Calculated properties

Ca1 H2 [Fm-3m, #225], -1% isotropic strain within the (001) plane
functional: LAK
average volume per atom: 13.1 Å³/atom
observed: unstrained Ca1 H2 (Pnma): volume = 11.98 Å³/atom (diffraction)

TaSi3C2Ge2 [P-4m2]
functional: OFR2
average volume per atom: 14.5 Å³/atom

tetragonal SrHfO3 [I4/mcm, #140]
functional: DFT (LDA)
average volume per atom: 13.2 Å³/atom

Ti3Ru2In3 [P-62m]
functional: optPBE-vdW
average volume per atom: 18.0 Å³/atom

Cl6 Sn1 Ti1 [Fm-3m, #225]
functional: DFT (r2SCAN)
average volume per atom: 33.9 Å³/atom

Nb2GaAl3 [R-3m]
functional: hybrid DFT (HSE06)
average volume per atom: 15.5 Å³/atom

TaSe5 [Cmcm], at 4.5 GPa
functional: r2SCAN+D3(BJ)-ATM
average volume per atom: 21.5 Å³/atom

Cu1 Ge3 Sc2 [P-6m2, #187]
functional: DFT-PBEsol
average volume per atom: 16.8 Å³/atom

C4 N1 V4 W1 [R-3m, #166]
functional: DFT (r2SCAN)
average volume per atom: 9.2 Å³/atom

Al1 Co2 Ga2 [P-3m1, #164]
functional: hybrid DFT (HSE06)
average volume per atom: 13.2 Å³/atom

C6H14Cl4CoSb2 [P2_1/c, #14]
functional: HSE06+D3
average volume per atom: 13.3 Å³/atom

Ag1 In2 Na1 Se4 [I-42m, #121]
functional: DFT-PBEsol
average volume per atom: 28.6 Å³/atom

C12H8AgN5O3 [C2, #5], 2 GPa
functional: HSE06+D3(BJ)
average volume per atom: 9.9 Å³/atom
observed: C12H8AgN5O3 (C2) at ambient pressure: volume = 11.46 Å³/atom (293 K, diffraction)

In [Pa-3, #205]
functional: DFT (r2SCAN)
average volume per atom: 27.0 Å³/atom
observed: In (I4/mmm): volume = 26.14 Å³/atom (diffraction)

Au3 Co1 Sn3 [R-3, #148]
functional: DFT-PBEsol
average volume per atom: 19.7 Å³/atom

Ga1 Nb1 O6 Pb2 [Fm-3m, #225]
functional: MS2
average volume per atom: 12.5 Å³/atom